Simulation summary

| formula | space group | case | functional | remark | result | expt. |
|---|---|---|---|---|---|---|
| clausthalite (lead(II) selenide) | - | - | DFT (PBEsol) | - | calculated min. direct gap 0.168 eV | smallest direct gap 0.29 eV (rocksalt, 300 K, direct) |
| Sc7AlN8 | C2/m | +1.2% uniaxial strain along [100] | SevenNet-0 (machine-learned potential) | - | ΔE vs. the undeformed cell 1.075 meV atom⁻¹; longitudinal stress in uniaxial tension (+) or compression (−) 2.530 GPa | - |
| wurtzite zinc sulphide | P63mc | -2.4% biaxial strain in the (11-20) plane | PBE+D3 | - | V/N 19.4 Å^3/atom | unstrained ZnS (P63mc): volume 19.81 Å³/atom (diffraction) |
| CoAgGa | P3m1 | spins ferromagnetic | DFT (PBEsol) | - | V/N 14.0 Å^3/atom | - |
| ZrZn3 | Fm-3m | - | DFT (PBE) | - | calculated band gap 0.00 eV | - |
| Sn2Pb3Si3 | R3m | - | DFT (PBEsol) | - | calculated band gap 0.00 eV | - |
| cubic SrTiO3 | Pm-3m | - | DFT (PBEsol) | - | V/N 11.9 Å^3/atom | volume 11.91 Å³/atom (diffraction) |
| Li2TaNbO6 | Amm2 | - | DFT (PBE) | - | V/N 14.4 Å^3/atom | - |
| AuInSn3 | Cc | +1% biaxial strain in the (100) plane | DFT (PBE) | doubtful | ΔE vs. the undeformed cell 0.593 meV atom⁻¹ | - |
| layered hexagonal aluminum nitride | - | - | DFT (PBE) | - | bulk modulus B 200 GPa | AlN (P63mc): bulk modulus 200 GPa (polycrystal, ultrasonic) |
| GeSi3C4 | P3m1 | -0.75% biaxial strain in the (0001) plane | DFT (PBEsol) | - | ΔE vs. the undeformed cell 2.229 meV atom⁻¹; mean in-plane normal stress in the tension-positive convention -4.409 GPa | - |
| Os2P2NCl | Pc | -0.75% uniaxial strain along [010] | DFT-LDA | - | first-shell Cl bond distance (max.) 2.353 Å; mean transverse strain ε_trans 0.155 % | - |